Simulation summary

Crystal; Symmetry; System; measured; Functional; Cell volume per atom [A^3/atom]
GaN; -; under biaxial strain of -1% in the (0001) plane; unstrained GaN (P63mc): volume = 11.52 Å³/atom (diffraction); rSCAN; 11.5
NbTaN₂; Pmmn, orthorhombic; under an applied pressure of 5 GPa; -; r²SCAN+rVV10; 10.5